DFT results

PET-OMat-S (machine-learned potential) run on strontium orthovanadate (Sr₃V₂O₈) [C2, No. 5] finished: V/N = 15 Å³ per atom; vs measured: Sr3V2O8 (R-3m): volume = 14.10 Å³/atom (diffraction)
PET-OMat-S (machine-learned potential) run on InCo₄S₈ [F-43m, No. 216] finished: lowest zone-centre optic mode frequency (negative when imaginary) = 102.1 cm-1